LiYbPb (P-6m2): theory against experiment

### Lattice constant a
| source | value | notes |
|---|---|---|
| lab | 4.918 Å | 293 K, diffraction |
| r2SCAN | 4.868 Å | calculated |

### Volume
| source | value | notes |
|---|---|---|
| lab | 25.42 Å³/atom | 293 K, diffraction |
| PBEsol | 23.97 Å³/atom | calculated |
| MACE-MPA-0 (machine-learned potential) | 26.33 Å³/atom | calculated |
| r2SCAN | 24.67 Å³/atom | calculated |
| r2SCAN+rVV10 | 24.2 Å³/atom | calculated |

### Lattice constant c
| source | value | notes |
|---|---|---|
| lab | 10.921 Å | 293 K, diffraction |
| r2SCAN | 10.72 Å | calculated |